Simulation summary

1. Cl2 Cs2 Ni3 P2 in No. 42, at a pressure of 2 GPa: DFT (PBEsol) volume 22.3 Å³/atom
2. Ga1 N3 Sc2 in No. 164, biaxial ε∥ = -2.25%, (0001) plane: MACE-MPA-0 (machine-learned potential) volume 10.5 Å³/atom
3. TaSnS2 in P63/mmc: PET-MAD-S 1.6 (machine-learned potential) volume 21.1 Å³/atom [experimental value: volume = 20.49 Å³/atom (diffraction)]
4. Mo1 Se4 W1 in No. 164: GFN1-xTB (tight binding) (remark: doubtful: it relaxed to a cell whose proportions differ from the given one's by over 8%) volume 19.3 Å³/atom
5. HfTi3Si4 in Pm, -2% biaxial strain in the (001) plane: DFT (PBEsol) volume 14.8 Å³/atom
6. Ba3MnVO7 in I4mm: PBE+U volume 14.3 Å³/atom
7. Cu3 Ni1 in No. 221: CHGNet 0.3.0 (machine-learned potential) volume 11.5 Å³/atom
8. Ba1 Br1 N1 Na2 in No. 123, biaxial ε∥ = +1%, (110) plane: MACE-MPA-0 (machine-learned potential) volume 26.9 Å³/atom
9. Fe3 Mn1 in No. 12: MEAM (force field) volume 11.9 Å³/atom
10. B2 ScAg in No. 221: SCAN volume 19.6 Å³/atom [experimental value: volume = 19.86 Å³/atom (diffraction)]
11. Al2 Li3 Sb2 in No. 12: DFT (PBE) volume 21.8 Å³/atom
12. Ge1 O7 Si1 Y2 in No. 8, biaxial ε∥ = -1%, (001) plane: MACE-MPA-0 (machine-learned potential) volume 13.9 Å³/atom
13. diindium trioxide in No. 62: DFT-LDA volume 11.5 Å³/atom [experimental value: In2O3 (R-3c): volume = 12.61 Å³/atom (diffraction)]
14. Ag1 Mg1 N1 in No. 216: PET-OMat-S (machine-learned potential) volume 14.0 Å³/atom
15. Ir1 Nb1 O8 Ru2 in No. 35: SevenNet-l3i5 (machine-learned potential) volume 11.2 Å³/atom
16. Al1 Bi1 La2 O6 in No. 87: DFT (PBEsol) volume 13.4 Å³/atom
17. NbO2 in C2/m, +2.4% biaxial strain in the (100) plane: DFT (PBEsol) volume 13.4 Å³/atom [experimental value: unstrained NbO2 (I41/a): volume = 11.68 Å³/atom (diffraction)]
18. Ag2CuSn in P3m1, at 2 GPa: r2SCAN meta-GGA volume 17.8 Å³/atom
19. Al1 Ga4 In1 P6 in No. 146: MACE-MPA-0 (machine-learned potential) volume 21.9 Å³/atom
20. Nb1 O6 Sb2 in No. 61: DFT (PBEsol) volume 13.6 Å³/atom
21. Mo2 Nb1 O8 Ti1 in No. 12: DFT (PBE) (remark: not the ground state) volume 11.4 Å³/atom
22. Co2 Fe1 Ni1 in No. 123, biaxial ε∥ = +2.4%, (001) plane: EAM (force field) volume 11.2 Å³/atom
23. Ag1 As2 Ni1 Sr1 in No. 119: DFT (PBEsol) volume 19.1 Å³/atom
24. Al3 Co1 Cu1 in No. 107: DFT (PBE) volume 13.3 Å³/atom
25. defect chalcopyrite mercury indium selenide: DFT (PBE) volume 29.8 Å³/atom [experimental value: volume = 28.00 Å³/atom (diffraction)]
26. Mn1 Ni1 Pb2 Y2 in No. 115: RPBE volume 24.2 Å³/atom
27. La1 Li1 O6 Ti2 in No. 25: DFT-LDA volume 11.4 Å³/atom
28. As1 N1 Nb2 O1 in No. 10, at a pressure of 2 GPa: MACE-MPA-0 (machine-learned potential) (remark: doubtful: it relaxed to a cell whose proportions differ from the given one's by over 8%) volume 18.8 Å³/atom
29. Br7 Cl1 Ta1 Y1 in No. 1, biaxial ε∥ = -2.4%, (100) plane: DFT-LDA volume 27.4 Å³/atom
30. δ-yttrium(II) hydride in No. 225: PET-OMAD-S (machine-learned potential) volume 11.4 Å³/atom [experimental value: volume = 11.71 Å³/atom (diffraction)]
31. Ca3 F8 Sr1 in No. 221, uniaxial strain ∥ [111]: +2%: DFT (PBEsol) volume 14.1 Å³/atom
32. Sb4S3Se3 in P21/m, -0.5% biaxial strain in the (001) plane: r2SCAN+D3(BJ) volume 25.9 Å³/atom